First-principles data

Within DFT-PBE, MoHfN2 (Imm2) (-0.5% uniaxial strain along [100]) is found to have a volume of 11.0 Å³/atom. AlB2-type VB2 (+1.6% uniaxial strain along [1-100]) was studied in DFT-PBE, where its volume equals 7.9 Å³/atom. In experiments on unstrained VB2 (P6/mmm), the volume is 7.93 Å³/atom (295 K, diffraction). Within DFT-PBEsol, InAlSb2 (Pmn21) (-1.5% biaxial strain in the (100) plane) is found to have a volume of 31.2 Å³/atom. Within PET-OMat-S+D3(BJ) (machine-learned potential), PHF2 (P2_12_12_1) (at 6 GPa) is found to have a volume of 10.0 Å³/atom. Within Stillinger-Weber (force field), Cd2SSe (Cm) is found to have a volume of 26.2 Å³/atom. Within DFT (r2SCAN), AlW6SiC4 (P-6m2) is found to have a volume of 12.2 Å³/atom. Within DFT-PBE, WSnO5 (Pmn2_1) (at 6 GPa) is found to have a volume of 14.2 Å³/atom. Within MACE-MPA-0 (machine-learned potential), Pd3AgCu2Sn2 (Pm) (-0.8% biaxial strain in the (001) plane) is found to have a volume of 16.2 Å³/atom. Cu7AgO4 (R-3m) (-1.5% uniaxial strain along [1-100]) was studied in DFT-PBE, where its volume equals 14.1 Å³/atom. Nb4CN3 (Cmmm) was studied in DFT-PBE, where its volume equals 11.1 Å³/atom. L12 Pd3La was studied in RPBE, where its volume equals 19.6 Å³/atom. In the lab, it shows a volume of 18.89 Å³/atom (diffraction). SnGeSi2O8 (Cmm2) (+2.4% uniaxial strain along [100]) was studied in rigid-ion Morse (force field), where its volume equals 9.6 Å³/atom. Within r2SCAN+D3(BJ), MoW2NbS8 (Pmm2) (+3% biaxial strain in the (010) plane) is found to have a volume of 19.1 Å³/atom. Within MACE-MPA-0+D3(BJ) (machine-learned potential), AlBi2ScO6 (P-6m2) is found to have a volume of 13.7 Å³/atom. Within EAM (force field), Ni9Pt2Fe (P4/mmm) is found to have a volume of 11.3 Å³/atom. NiCo3Si8 (Cmmm) (+1.6% biaxial strain in the (010) plane) was studied in DFT-PBE, where its volume equals 13.1 Å³/atom. L12 MnPd3 was studied in DFT (r2SCAN), where its volume equals 14.9 Å³/atom. As measured, MnPd3 (I4/mmm) has a volume of 14.83 Å³/atom (diffraction). Within MACE-MPA-0+D3(BJ) (machine-learned potential), ordered Sc0.6Ga0.4N (C2/m) (-0.75% biaxial strain in the (001) plane) is found to have a volume of 10.4 Å³/atom. Within PET-MAD-S 1.6 (machine-learned potential), Re3B (Cmcm) (at 20 GPa) is found to have a volume of 11.6 Å³/atom. In the lab, Re3B (Cmcm) at ambient pressure shows a volume of 12.21 Å³/atom (diffraction). Within MACE-MPA-0 (machine-learned potential), TiSi3O8 (R3m) is found to have a volume of 19.0 Å³/atom. CuMg3O4 (Cm) was studied in DFT (LDA), where its volume equals 10.8 Å³/atom. cubic perovskite AlBiO3 (Pm-3m) was studied in DFT (LDA), where its volume equals 10.4 Å³/atom. Within PET-OMAD-S+D3(BJ) (machine-learned potential), Al2AgNaS4 (C2/m) (at 1 GPa) is found to have a volume of 16.5 Å³/atom. Zr2Si (I4/mcm) (+4.5% biaxial strain in the (001) plane) was studied in DFT-PBEsol, where its volume equals 20.1 Å³/atom. When unstrained Zr2Si (I4/mcm) is measured, the volume is 19.39 Å³/atom (diffraction).